Simulation summary

1. Sr2NbSnO6 (No. 123): MACE-MPA-0 (machine-learned potential) (remark: without LO-TO splitting) maximum zone-center phonon frequency (no LO-TO splitting) 607 cm⁻¹
2. ordered Si0.5Ge0.5 (No. 187), biaxially strained by +1.6% in the (0001) plane: DFT (r2SCAN) (remark: without LO-TO splitting) maximum zone-center phonon frequency (no LO-TO splitting) 466 cm⁻¹; vs experiment: Si0.5Ge0.5 (diamond-type random alloy, Fd-3m): highest zone-centre phonon = 490 cm⁻¹ (film, 300 K, Raman scattering)
3. rocksalt indium arsenide (No. 225): PET-MAD-S 1.6 (machine-learned potential) (remark: without LO-TO splitting) maximum zone-center phonon frequency (no LO-TO splitting) 105 cm⁻¹; vs experiment: InAs (F-43m): highest zone-centre phonon = 217 cm⁻¹ (at room temperature, by Raman scattering)
4. Ge3C (No. 156): DFT-LDA (remark: without LO-TO splitting) maximum zone-center phonon frequency (no LO-TO splitting) 680 cm⁻¹
5. InB2P3 (Imm2): MACE-MPA-0 (machine-learned potential) (remark: without LO-TO splitting) maximum zone-center phonon frequency (no LO-TO splitting) 486 cm⁻¹
6. CoPdSn4 (No. 123): RPBE (remark: without LO-TO splitting) maximum zone-center phonon frequency (no LO-TO splitting) 170 cm⁻¹
7. ZrSiC2 (R3m): DFT (PBEsol) (remark: without LO-TO splitting) maximum zone-center phonon frequency (no LO-TO splitting) 763 cm⁻¹
8. BaPd2P2 (No. 123): CHGNet 0.3.0 (machine-learned potential) (remark: without LO-TO splitting) maximum zone-center phonon frequency (no LO-TO splitting) 297 cm⁻¹
9. TiZrCrN3 (No. 107): SevenNet-0 (machine-learned potential) (remark: without LO-TO splitting) maximum zone-center phonon frequency (no LO-TO splitting) 547 cm⁻¹
10. Pb2TiSnO6 (No. 38): DFT (PBEsol) (remark: without LO-TO splitting) maximum zone-center phonon frequency (no LO-TO splitting) 770 cm⁻¹
11. Ag2AlGaSe4 (I-4): DFT (PBEsol) (remark: without LO-TO splitting) maximum zone-center phonon frequency (no LO-TO splitting) 342 cm⁻¹
12. hexagonal diamond Si (P63/mmc), +1% biaxial strain in the (10-10) plane, other dimensions held: spline MEAM (force field) (remark: without LO-TO splitting) maximum zone-center phonon frequency (no LO-TO splitting) 481 cm⁻¹; vs experiment: unstrained Si (4-layer polytype, P63/mmc): highest zone-centre phonon = 516 cm⁻¹ (powder, Raman at room temperature)
13. Mo6PtAl (No. 115): SevenNet-0 (machine-learned potential) (remark: without LO-TO splitting) maximum zone-center phonon frequency (no LO-TO splitting) 278 cm⁻¹
14. Ti6CN5 (No. 10): GFN1-xTB (tight binding) (remark: without LO-TO splitting) maximum zone-center phonon frequency (no LO-TO splitting) 541 cm⁻¹
15. Mg4TeO7 (No. 216): MACE-MPA-0 (machine-learned potential) (remark: without LO-TO splitting) maximum zone-center phonon frequency (no LO-TO splitting) 664 cm⁻¹
16. HgMnTe2 (No. 115): PET-OMat-S (machine-learned potential) (remark: not the ground state; without LO-TO splitting) maximum zone-center phonon frequency (no LO-TO splitting) 179 cm⁻¹